MnPS3 (C2/m) | rev-vdW-DF2 (remark: not the ground state) | mean interlayer spacing ⟨d⟩: 6.394 angstrom
MoSeTe, neutral Te vacancy (site 2 of 2) in a sheet, 36-atom cell | DFT-LDA (remark: doubtful) | IP: 5.16 eV
ZnSnBr6, 2D slab | PBE+D3(BJ) | IP: 7.10 eV
InGa2N3 (Cmc21), (100) surface, 5.0 Å film | HSE06@PBE | E_vac − E_CBM: 4.52 eV
Sn2SSe3 (Pm), 2D slab, layer count 2 | rev-vdW-DF2 (remark: doubtful) | IP: 6.25 eV
Hf5ZrN6 (C2/m) | GGA-PBEsol | density of states within about 0.4 eV of the Fermi energy: 0.290 states/eV per atom
CsGaS2-mC16 (C2/c), neutral Ga vacancy (V(Ga)), 32-atom supercell | HSE06@PBE | calculated largest spacing between adjacent energy levels near the Fermi level: 2.801 eV | calculated occupied-unoccupied gap: 0.610 eV | largest local magnetic moment (spin contribution): 0.201 μ_B
Cd6S3SeTe2 (P3m1) | r2SCAN+D3(BJ) | calculated largest spacing between adjacent energy levels near the Fermi level: 0.403 eV | calculated occupied-unoccupied gap: 0.403 eV
Ga3AlN3As (P3m1) | GGA-PBEsol | unit-cell edge length a: 3.329 angstrom | lattice constant c: 22.67 angstrom
HfZr2TaO8 (I-42m) | GGA-PBE (remark: doubtful) | density of states within about 0.4 eV of the Fermi energy: 0.370 states/eV per atom
rutile (TiO2), (110) facet, film 12.9 angstroms in thickness | GGA-PBE | IP: 7.35 eV; vs experimental value: ionisation energy = 8 eV ((110) face)
scheelite-type RbTcO4 (I41/a) | DFT-LDA | calculated Eg^dir: 3.547 eV
W2Ag (Fmmm) | r²SCAN | unit-cell edge length a: 3.192 angstrom | unit-cell edge length b: 4.390 angstrom | lattice constant c: 13.99 angstrom | volumetric mass density: 16.11 g cm⁻³ | mean nearest-neighbor separation: 2.714 angstrom | closest atom–atom distance: 2.714 angstrom
graphite (C) (P63/mmc), 2D slab, layer count 4 | rev-vdW-DF2 | mean nearest-neighbor separation: 1.425 angstrom | vertical distance between the top and bottom atoms: 9.993 angstrom | mean interlayer spacing ⟨d⟩: 3.331 angstrom
NiWO4 (P2/c), neutral W-on-Ni antisite, 24-atom cell | r²SCAN (remark: not the ground state; doubtful: the result may have an error that comes from the set-up or the analysis) | largest local magnetic moment (spin contribution): 1.563 μ_B
SnPtSe4 (P2/m) | rVV10 | formation energy: -0.35 eV per atom
Hf2TiSnS8 (Pm), 2D slab, layer count 2 | HSE03 | calculated Eg^dir: 1.476 eV
Mg2ZnO3 (001) (Immm), film 17.9 angstroms in thickness | PBE+D3 | IP: 4.18 eV
Ca3SnH2 (110) (Cmcm), film 6.9 angstroms in thickness | r²SCAN | work function φ: 2.93 eV
C49 ZrSi2 (001), film 3.7 angstroms in thickness | r2SCAN+rVV10 (remark: doubtful: it includes the strain energy of another functional's geometry) | surface formation energy: 1.82 J m⁻²
orthorhombic GeSe, 2D slab, layer count 2 | r²SCAN | E_vac − E_CBM: 3.47 eV; vs experimental value: GeSe (Pnma): electron affinity = 4.27 eV (ionisation energy less the band gap)
Ni2Cu5 (11-20) (R-3m), film 6.3 angstroms in thickness | GGA-PBE | mean nearest-neighbor separation: 2.450 angstrom | slab thickness between the outermost nuclei: 4.997 angstrom | closest atom–atom distance: 2.354 angstrom
BaSrGaVO6 (F-43m) | PET-MAD-S 1.6 (machine-learned potential) | volume: 11.9 Å3/atom
BiTeCl (P63mc), 2D slab, layer count 2 | r2SCAN+D3(BJ) | mean nearest-neighbor separation: 2.968 angstrom | vertical distance between the top and bottom atoms: 9.735 angstrom | mean interlayer spacing ⟨d⟩: 6.371 angstrom